DFT results

Within DFT-r2SCAN, a (010)-oriented surface of Pt2GeSi2 (space group P21/m, no. 11) (7.2 Å thick) is found to have a calculated electronic band gap of 0.00 eV.

Within r2SCAN+SOC, a (100)-oriented surface of V3Mo4 (space group I4/mmm, no. 139) (6.1 Å thick) is found to have a calculated electronic band gap of 0.00 eV.

A (100)-oriented surface of Ti5IrGa2 (space group I4/mmm, no. 139) (6.8 Å thick) was studied in MS1, where its calculated electronic band gap equals 0.00 eV.

Within DFT-PBEsol, a (010)-oriented surface of Zr8CN2 (space group C2/m, no. 12) (7.7 Å thick) is found to have a calculated electronic band gap of 0.00 eV.

Within HSE06+D3(BJ), a nanosheet of Ta2NiS4 (space group P-3m1, no. 164) (2-layer) is found to have a calculated electronic band gap of 0.00 eV.

A (110)-oriented surface of Hf2RhAu3 (space group P4mm, no. 99) (7.4 Å thick) was studied in DFT-HSE06, where its calculated electronic band gap equals 0.00 eV.

Ti4NbW3Cu4 (space group I4mm, no. 107) was studied in DFT-PBEsol, where its calculated electronic band gap equals 0.00 eV.

The (010) surface of Sr6N2OF3 (space group C2/m) (11.1 Å film) was studied in DFT-HSE06, where its calculated electronic band gap equals 0.00 eV.

A (110)-oriented surface of Pt3Ni7 (space group Pmm2, no. 25) (6.3 Å thick) was studied in DFT-r2SCAN, where its calculated electronic band gap equals 0.00 eV.

Within DFT-PBEsol, a (110)-oriented surface of SrPt2In2 (space group C2/m, no. 12) (12.1 Å thick) is found to have a calculated electronic band gap of 0.00 eV.

A (010)-oriented surface of Mg2ZnSi (space group Amm2, no. 38) (11.7 Å thick) was studied in MS-PBEl, where its calculated electronic band gap equals 0.00 eV.

Within DFT (LDA), a (110)-oriented surface of ordered Mg0.8Zn0.2In (space group P4/mmm, no. 123) (8.9 Å thick) is found to have a calculated electronic band gap of 0.00 eV.

Within DFT-PBEsol, a (010)-oriented surface of Ga3PAs2 (space group Cmc21, no. 36) (10.2 Å thick) is found to have a calculated electronic band gap of 0.96 eV.

ScNbO4 (scandium orthoniobate) (space group Cmmm, no. 65) was studied in evGW@r2SCAN, where its calculated electronic band gap equals 4.21 eV. In experiments on ScNbO4 (P2/c), the optical gap is 4.8 eV (from a fit with excitons, not a Tauc plot, at room temperature, by diffuse reflectance, on a powder).

A (100)-oriented surface of FeCoPtNi (space group I-4m2, no. 119) (7.3 Å thick) was studied in HISS, where its calculated electronic band gap equals 0.00 eV.

The (101) surface of Hf2Ge (space group I4/mcm) (10.2 Å film) was studied in DFT-r2SCAN, where its calculated electronic band gap equals 0.00 eV. Measurements on bulk Hf2Ge (I4/mcm) find a band gap of 0 eV (metallic, no gap).

Fe3RuAl12 (space group Amm2, no. 38) was studied in B1WC, where its calculated electronic band gap equals 0.68 eV.

Within DFT (LDA), a (110)-cut slab of RhPdZnGa (~8 Å thick) is found to have a calculated electronic band gap of 0.00 eV.

Within DFT-r2SCAN, Ca2CdSbBr3 (space group P4/mmm) is found to have a calculated electronic band gap of 0.00 eV.

Sr2Pd (space group I4/mcm, no. 140) was studied in TASK, where its calculated electronic band gap equals 0.00 eV.

Within HSEsol, a (110)-cut slab of Fe4PtNi (with a thickness of about 8 Å, orientation given in the ordered crystal's own axes) is found to have a calculated electronic band gap of 0.00 eV.

HfPtCuIn (space group F-43m) was studied in HSEsol+SOC, where its calculated electronic band gap equals 0.00 eV.

The (010) surface of La2WMoC3 (space group Cm) (6.8 Å film) was studied in DFT-HSE06, where its calculated electronic band gap equals 0.00 eV.

Within DFT-HSE06, a (010)-oriented surface of perovskite bismuth indate (space group Pna21, no. 33) (5.6 Å thick) is found to have a calculated electronic band gap of 3.88 eV.

Within DFT-PBEsol, a (110)-oriented surface of Ta3W4Mo (space group P4/mmm, no. 123) (6.8 Å thick) is found to have a calculated electronic band gap of 0.00 eV.

Within DFT-PBEsol, a (110)-oriented surface of HfTiMnRh (space group P4mm, no. 99) (10.9 Å thick) is found to have a calculated electronic band gap of 0.00 eV.

Within PBEsol+DMFT, Zr2Ni2Li (space group P4/mbm, no. 127) is found to have a calculated electronic band gap of 0.00 eV.

A (110) film of BaPdTe (about 11 Å thick (on the ordered crystal's own axes), with Sr for the outermost Ba) was studied in DFT-HSE06, where its calculated electronic band gap equals 1.13 eV.

A (001)-oriented surface of InHBr (space group C2/m, no. 12) (4.5 Å thick) was studied in rev-vdW-DF2, where its calculated electronic band gap equals 2.97 eV.

Within MS-B86bl, the (110) surface of ScAu2Al (space group Fm-3m) (4.6 Å film) is found to have a calculated electronic band gap of 0.00 eV. In the lab, bulk ScAu2Al (Fm-3m) shows a band gap of 0 eV (a metal, no gap).

A (110)-oriented surface of RhCu4Zn5 (space group P4/mmm, no. 123) (8.3 Å thick) was studied in DFT-HSE06, where its calculated electronic band gap equals 0.00 eV.

Within DFT-PBEsol, a (100)-oriented surface of Ti3Au4 (space group I4/mmm, no. 139) (5.0 Å thick) (remark: doubtful: the cell isn't fully relaxed) is found to have a calculated electronic band gap of 0.00 eV.